Computed values

[DFT (PBEsol)] CGaV₂ in R3m, No. 160: compression modulus = 190 GPa
[optB86b-vdW] PdSiSn₂Sr in I4mm, No. 107: electronic DOS in a window of about ±0.2 eV centered on the Fermi energy = 0.315 states/eV per atom
[DFT (PBEsol)] CuLaSr₂ in P4mm, No. 99, lattice parameters set to Ca₂LaCu values (remark: doubtful): ρ(300 K) = 130 uOhm cm
[HSE06 hybrid DFT] O₆PbPtW in P312, No. 149: enthalpy of formation = -1.3 eV/atom
[r2SCAN meta-GGA] VFe2 in I4/mmm (remark: doubtful): ρ = 7.330 g/cm^3, nearest-neighbor distance averaged over all atoms = 2.518 angstrom, unit cell dimension a = 2.942 angstrom, cell length c = 8.516 angstrom, mean bond length between the Fe site and its 8 nearest neighbours = 2.518 angstrom
[RPA@r²SCAN] AlAs₂B₃P₂ in P3m1, No. 156: enthalpy of formation = -0.2 eV/atom
[MS2] RhZr in Pm-3m, No. 221: V/N = 18 Å3/atom; vs expt.: volume 17.89 Å³/atom (diffraction)
[DFT-LDA] In₂Ir₂Sr in I4/mmm, No. 139: lowest optical phonon frequency at Γ (imaginary shown as negative) = 76.74 1/cm
[DFT (PBEsol)] LaSc2Ni in P4/mmm: mean ρ0 × λ over crystal directions = 9.741 10⁻¹⁶ Ω m², basal-plane ρλ = 7.621 10⁻¹⁶ Ω m², c-axis resistivity–mean free path product = 21.96 10⁻¹⁶ Ω m², Poisson's ratio (Hill) = 0.279, longitudinal wave velocity of the polycrystalline aggregate = 4.276 km s⁻¹, polycrystalline shear wave velocity = 2.367 km s⁻¹
[DFT (PBEsol)] Ca₂O₃Sr in Immm, No. 71 (remark: without LO-TO splitting): top zone-centre optical mode = 534 1/cm
[r2SCAN meta-GGA] SrAl₂O₄ (strontium monoaluminate) in C2, No. 5, biaxially strained by +1.5% in the (010) plane, cell otherwise fixed: lowest optical phonon frequency at Γ (imaginary shown as negative) = 68.60 1/cm, average high-frequency dielectric constant = 2.732, static refractive index n(0) averaged over directions = 1.653; vs expt.: unstrained SrAl2O4 (P21): refractive index 1.663 (at 589 nm, greatest principal value)
[DFT (PBEsol)] Al₃In₂N₅ in I-4m2, No. 119 (remark: without LO-TO splitting): top zone-centre optical mode = 750 1/cm
[r2SCAN meta-GGA] CSbSc₂ in P6₃/mmc, No. 194 (remark: without LO-TO splitting): top zone-centre optical mode = 537 1/cm
[SOGGA11] GaAlBAs3 in P3m1, -1.5% biaxial strain in the (0001) plane: V/N = 19 Å3/atom
[HLE16] SrAcGaO4 in I4mm, on the lattice of SrAcAlO4: calculated lowest direct bandgap = 4.720 eV
[r2SCAN meta-GGA] PtP₂ (platinum diphosphide) in C2/c, No. 15: calculated Eg = 0.2 eV
[DFT-LDA] HLaS₂ in P2₁/m, No. 11 (remark: doubtful: it includes the strain energy of another functional's geometry): enthalpy of formation = -1.5 eV/atom
[PET-MAD-S 1.6 (machine-learned potential)] Ac₂Lu₂STe₅ in Cm, No. 8, -0.8% (010) biaxial strain (remark: without LO-TO splitting): top zone-centre optical mode = 214 1/cm
[HSE06 hybrid DFT] CuGe₂PdSr in I-4m2, No. 119, at a pressure of 12 GPa: V/N = 17 Å3/atom
[PBEsol0] MgSe₂TeZn₂ in Cmc2₁, No. 36: calculated lowest direct bandgap = 2.582 eV
[r2SCAN meta-GGA] Cu₂GeLa₆Se₁₄Si in P3, No. 143, uniaxially strained by -3.6% along [1-100]: V/N = 25 Å3/atom
[MACE-MPA-0 (machine-learned potential)] Sn2Pb3Se2Te3 in R3m, -2.4% uniaxial strain along [1-100]: lowest optical phonon frequency at Γ (imaginary shown as negative) = 25.94 1/cm
[PET-OMAD-S (machine-learned potential)] rhombohedral barium titanium oxide, at a pressure of 8 GPa: elastic modulus C44 = 69.81 GPa, Poisson's ratio (Hill) = 0.268, longitudinal wave velocity of the polycrystalline aggregate = 6.608 km s⁻¹, polycrystalline shear wave velocity = 3.721 km s⁻¹, Debye temperature from elastic constants = 537.6 K; vs expt.: BaTiO3 (P4mm) at ambient pressure: Poisson's ratio 0.3 (ceramic, approximate value), longitudinal speed of sound 5470 m/s, or 5.47 km/s (298 K, poled ceramic, along poling axis, constant D (piezoelectrically stiffened)), transverse speed of sound 3.03 km/s (293 K, sample density 5.5 g/cm3)
[r²SCAN+D3(BJ)] BS in P-3m1: calculated Eg = 2.3 eV; vs expt.: BS (rhombohedral layered r-BS, R-3m): band gap 3.1 eV (powder, 300 K, UV-visible absorption spectroscopy)
[HSE06 hybrid DFT] CoHfRuSi in F-43m, No. 216: electronic DOS in a window of about ±0.2 eV centered on the Fermi energy = 0.222 states/eV per atom, spin polarization near the Fermi level = 99.98 %, polycrystalline shear modulus in the Voigt-Reuss-Hill approximation = 82.79 GPa, aggregate Young's modulus Y (VRH) = 218.8 GPa, elastic modulus C11 = 295.1 GPa, elastic modulus C12 = 159.1 GPa
[HSE06 hybrid DFT] Bi₂CaHf in C2/m, No. 12: V/N = 30 Å3/atom
[HSE12] Na2ZrO3 in Cmmm: calculated lowest direct bandgap = 5.758 eV
[DFT (PBEsol)] W6ZnSi in Pm-3: lowest optical phonon frequency at Γ (imaginary shown as negative) = 119.7 1/cm, EPC constant λ = 0.434, mean free path of electrons at 300 K = 6.007 nm
[r2SCAN meta-GGA] TiMoCu in P4/nmm, +0.75% biaxial strain in the (100) plane: cell length c = 8.895 angstrom, ρ = 7.859 g/cm^3, nearest-neighbor distance averaged over all atoms = 2.630 angstrom, minimum distance from Ti to its nearest neighbors = 2.641 angstrom, maximum first-shell Ti–neighbour separation r_max = 2.747 angstrom, strain perpendicular to the (100) plane = -0.573 %
[TASK] Al₂AsSb in I-42d, No. 122: directionally averaged hole effective mass (harmonic mean) = 0.325 m0
[r2SCAN meta-GGA] B19 MoIr in Pmma, -3% uniaxial strain along [001], other dimensions held: electronic DOS in a window of about ±0.2 eV centered on the Fermi energy = 0.615 states/eV per atom, Fermi-surface average of vF = 6.271 10⁵ m/s, σ (uniaxial, tension positive) = -19.91 GPa
[PET-OMat-S (machine-learned potential)] Mg₅PdSn in P4/mmm, No. 123: V/N = 22 Å3/atom